Calculated properties

## Na₂TeO₄ (#70)
GGA-PBEsol results
remark: doubtful
mh* (harmonic average over directions): 3.025 m₀

## LiPb2C4 (Amm2)
PET-OMAD-S (machine-learned potential) results
lowest Γ-point phonon frequency excluding acoustic modes (imaginary reported as negative): -79.32 cm-1

## GeSi3C3Sn (P3m1), at 3 GPa
r²SCAN results
(V − V0)/V0: -2.029 %

## tetragonal BaTiO3 (P4mm), +0.75% biaxial strain in the (100) plane
HSEsol results
computed direct band gap: 3.622 eV
experiment: unstrained BaTiO3 (tetragonal, P4mm): smallest direct gap = 3.05 eV (single crystal, 298 K, from k^2 extrapolation, optical absorption edge)

## Hf₂ZrTiO₈ (hafnium zirconium titanium oxide) (#12), -0.75% biaxial strain in the (001) plane
r²SCAN results
computed direct band gap: 2.919 eV

## intermetallic Ag₃Cd₃Sn₂ (#25), +2.25% shear strain between [001] and [100]
PBE+D3 results
computed electronic band gap: 0.00 eV

## Ge₂SSe (#11), +1.5% uniaxial strain along [010]
LDA results
mh* (harmonic average over directions): 0.326 m₀
E_strain: 0.978 meV/atom
tension-positive uniaxial stress: 1.104 GPa

## Ga₃AlO₆ (gallium aluminum oxide) (#8)
PBE+D3(BJ) results
computed electronic band gap: 2.32 eV
experiment: Al0.5Ga1.5O3 (alloy, monoclinic beta, C2/m): band gap = 5.15 eV (film, XPS energy loss onset)